Crystal	Space group	System	lab value	Method	Remark	top zone-centre optical mode [cm⁻¹]
Pb6S5Se	P-6m2	-	-	PET-MAD-S 1.6 (machine-learned potential)	without LO-TO splitting	240
MoSTe	R3m, No. 160	+1% [1-100] uniaxial strain	-	r2SCAN+D3(BJ)	without LO-TO splitting	417
RuSnSr2O6	C2/m, No. 12	-	-	MACE-MPA-0 (machine-learned potential)	without LO-TO splitting	668
PbZrBa2O6	P4/mmm, No. 123	(001) in-plane biaxial strain of -1.2%	-	GGA-PBEsol	without LO-TO splitting	679
MgSrS2	R-3m, No. 166	+2% [11-20] uniaxial strain	-	GGA-PBE	without LO-TO splitting	270
rhombohedral LN	R3c, No. 161	-	LiNbO3 (R-3): highest zone-centre phonon 738 cm⁻¹ (powder, Raman scattering)	GGA-PBEsol	without LO-TO splitting	876
zinc-blende tin monocarbide	-	-	-	PET-OMAD-S (machine-learned potential)	without LO-TO splitting	553
HgBa	Pm-3m, No. 221	keeping the SrHg lattice	-	GGA-PBEsol	without LO-TO splitting	96